Computed values

## monoclinic K2AgF4 (potassium tetrafluoroargentate(II)) (space group P21/c, #14)
r²SCAN results
mean on site force constant (K): 51 N/m
mean on site force constant (Ag): 223 N/m
mean on site force constant (F): 74 N/m

## tetragonal Sr3Ru2O7 (bilayer strontium ruthenate) (space group I4/mmm, #139)
r²SCAN results
volume: 13.1 Å³ per atom
experimental value: volume = 12.96 Å³/atom (diffraction)

## monoclinic Sm4N2S3 (space group C2/m, #12), hole-type charge carriers
r²SCAN + spin-orbit coupling results
highest power factor over relaxation time (300 K): 7.1 ×10¹⁰ W/(m K² s)
highest power factor over relaxation time (600 K): 17 ×10¹⁰ W/(m K² s)
highest power factor over relaxation time (900 K): 27 ×10¹⁰ W/(m K² s)

## rhombohedral NiCo3O8 (space group R-3m, #166), 300 K
r²SCAN+U+rVV10 results
frequency below which heat is carried (50%): 126 cm-1
frequency below which heat is carried (90%): 296 cm-1